crystal  space group  case  lab value  method  remark  result
monoclinic Ga₄TiO₈  C2/m  -  -  r2SCAN meta-GGA  -  Ga RMS displacement per axis at 0 K 0.036 Å; Ti RMS displacement per axis at 0 K 0.042 Å; O RMS displacement per axis at 0 K 0.053 Å
tetragonal Rb₂HgSnTe₄  I4̄2m  -  -  r2SCAN + SOC  The undoped crystal's own electrons and holes change the coefficient by 10 μV/K or more up to 10¹⁸ per cm³ at 600 K and up to 10¹⁹ at 900 K, and the second set's often at heavier doping and lower temperature too. Those values, of which some even have their sign reversed, hang on the gap, and on giving electrons and holes the same relaxation time. r2SCAN usually makes a gap too narrow. HSE06 gives these bands a gap of 1.00 eV  Seebeck coefficient at zero doping and T = 300 K -580 μV/K; Seebeck coefficient at zero doping and T = 600 K -315 μV/K; Seebeck coefficient at zero doping and T = 900 K -230 μV/K
trigonal BaAlGeH  P3m1  T/K = 300  -  r2SCAN meta-GGA  -  frequency ω at which the normalized cumulative κ_L reaches 50% 64 cm⁻¹; frequency ω at which the normalized cumulative κ_L reaches 90% 127 cm⁻¹
orthorhombic LaF₃  Pmmn  conduction electrons  -  HSE06 + SOC  -  Seebeck coefficient at 900 K and a carrier concentration of 1e+18 cm⁻³ -785 μV/K; Seebeck coefficient at 900 K and a carrier concentration of 1e+19 cm⁻³ -587 μV/K; Seebeck coefficient at 900 K and a carrier concentration of 1e+20 cm⁻³ -390 μV/K; Seebeck coefficient at 900 K and a carrier concentration of 1e+21 cm⁻³ -205 μV/K
tetragonal CaCu₂F₈  I422  conduction electrons  -  HSE06 + SOC  -  Seebeck coefficient at 900 K and a carrier concentration of 1e+18 cm⁻³ -836 μV/K; Seebeck coefficient at 900 K and a carrier concentration of 1e+19 cm⁻³ -638 μV/K; Seebeck coefficient at 900 K and a carrier concentration of 1e+20 cm⁻³ -439 μV/K; Seebeck coefficient at 900 K and a carrier concentration of 1e+21 cm⁻³ -242 μV/K
monoclinic Ba₃Mg₂Sb₄  C2/m  -  -  r2SCAN+rVV10  -  Ba RMS displacement per axis at 0 K 0.042 Å; Mg RMS displacement per axis at 0 K 0.061 Å; Sb RMS displacement per axis at 0 K 0.042 Å
monoclinic Zr₂O(AsO₄)₂  C2/m  -  -  r2SCAN meta-GGA  -  highest lattice vibrational frequency 1022 cm⁻¹; highest Γ-point LO phonon wavenumber 1018 cm⁻¹; mean phonon frequency 404 cm⁻¹; Debye temperature from the mean phonon frequency 775 K; largest frequency gap in the phonon band structure 97 cm⁻¹; ZPVE 75.1 meV per atom
orthorhombic Sr₂Si₅N₈  Pmn2₁  -  -  r2SCAN meta-GGA  -  strongest IR peak position 800 cm⁻¹; intensity of the strongest IR band 2612 km/mol; total intensity of the IR-active modes 18056 km/mol; max. polar LO freq. 1182 cm⁻¹
monoclinic FeAsO₄  -  T/K = 300  -  r2SCAN+U  -  cutoff frequency for 50% of the phonon heat transport in 100 nm grains 68 cm⁻¹; cutoff frequency for 90% of the phonon heat transport in 100 nm grains 210 cm⁻¹
monoclinic SnNS  P2₁/c  -  -  r2SCAN + SOC  -  intrinsic Seebeck coefficient at 900 K with DOS scattering -170 μV/K
hexagonal SrP  P6̄2m  conduction electrons  -  HSE06 + SOC  -  highest power factor normalised by the relaxation time at 300 K with a Seebeck coefficient of magnitude no less than 100 microvolts per K 4.7 ×10¹⁰ W/(m K² s); highest power factor normalised by the relaxation time at 600 K with a Seebeck coefficient of magnitude no less than 100 microvolts per K 27 ×10¹⁰ W/(m K² s)
Sr4CoSbO8  Cmmm  at 300 K  -  r2SCAN+U  -  lattice thermal conductivity (k_L) 1.8 W/m-K; isotope-pure lattice thermal conductivity (LTC) 1.8 W/m-K; lattice thermal conductivity κ_L for 100 nm grains 1.6 W/m-K; lattice thermal diffusivity 0.74 mm²/s; volumetric specific heat at constant volume 2.44 MJ/(m³ K); heat-capacity-weighted anharmonic linewidth (% of frequency) 6.3
tetragonal SrZnPF  P4/nmm  -  -  r2SCAN meta-GGA  -  Sr RMS displacement per axis at 0 K 0.042 Å; Zn RMS displacement per axis at 0 K 0.047 Å; P RMS displacement per axis at 0 K 0.051 Å; F RMS displacement per axis at 0 K 0.061 Å
KPO2F2  Pnma  holes  -  r2SCAN + SOC  The holes are so heavy that they may hop rather than move in bands, which the calculation assumes  Seebeck coefficient at 900 K and a carrier concentration of 1e+18 cm⁻³ 826 μV/K; Seebeck coefficient at 900 K and a carrier concentration of 1e+19 cm⁻³ 628 μV/K; Seebeck coefficient at 900 K and a carrier concentration of 1e+20 cm⁻³ 429 μV/K; Seebeck coefficient at 900 K and a carrier concentration of 1e+21 cm⁻³ 228 μV/K
orthorhombic K₂TiO₃  Cmcm  Ti 2p3/2 core-level photoemission  -  HSE06 hybrid DFT  -  binding energy relative to the valence band maximum 454.52 eV
cubic Sr₂P₇I  P2₁3  -  -  r2SCAN+rVV10 and r2SCAN  -  elastic stiffness C11 41.1 GPa; elastic stiffness C12 30.9 GPa; elastic stiffness C44 21.1 GPa
cubic ScRh₃C  Pm3̄m  -  -  r2SCAN + SOC  The undoped crystal's own electrons and holes change the coefficient by 10 μV/K or more up to 10²⁰ per cm³ at 300 K, up to 10²¹ at 600 K and up to 10²¹ at 900 K, and the second set's often at heavier doping and lower temperature too. Those values hang on the overlap, and on giving electrons and holes the same relaxation time. r2SCAN can close a real gap. HSE06 gives these bands no gap  intrinsic electrical conductivity divided by the relaxation time at 300 K 16 ×10¹⁸ per Ω m s; intrinsic electrical conductivity divided by the relaxation time at 600 K 24 ×10¹⁸ per Ω m s; intrinsic electrical conductivity divided by the relaxation time at 900 K 35 ×10¹⁸ per Ω m s
LiMnAs  P4/nmm  -  -  r2SCAN meta-GGA  without LO-TO splitting  maximum zone-center phonon frequency (no LO-TO splitting) 353 cm⁻¹
tetragonal Na₅Pr₄Si₄O₁₆F  I4̄  -  -  r2SCAN meta-GGA  -  optical dielectric constant 3.01; ionic part of the relative permittivity 9.63; refraction index 1.73; birefringence 0.010; below-bandgap Fresnel reflectance 0.072; electronic polarisability 38.0 Å³ per formula unit
trigonal Gd₂O₂Se  P3̄m1  -  band gap 3.6 eV (powder)  r2SCAN meta-GGA  -  theoretical band gap 2.5 eV
MnTiGeO6  P42nm  at 600 K  -  r2SCAN+U  -  percentage ratio of third-order to harmonic forces under classical thermal sampling 18; four-phonon percentage of the total scattering rate of heat-carrying phonons 7; percentage of lattice thermal conductivity from wave-like tunnelling 13
rhombohedral RhRuF₆  R3̄  -  -  r2SCAN meta-GGA  -  theoretical band gap 0.8 eV
trigonal SrAs₂O₆  P3̄1m  -  -  r2SCAN meta-GGA  -  strongest IR peak position 521 cm⁻¹; intensity of the strongest IR band 2768 km/mol; total intensity of the IR-active modes 5704 km/mol; max. polar LO freq. 779 cm⁻¹
monoclinic RbAuBr₃  C2/m  -  -  r2SCAN+rVV10  -  F_vib including zero-point energy at 50 K 14 meV per atom; F_vib including zero-point energy at 100 K 3 meV per atom; F_vib including zero-point energy at 200 K -33 meV per atom; F_vib including zero-point energy at 298 K -82 meV per atom; F_vib including zero-point energy at 600 K -274 meV per atom; F_vib including zero-point energy at 1000 K -589 meV per atom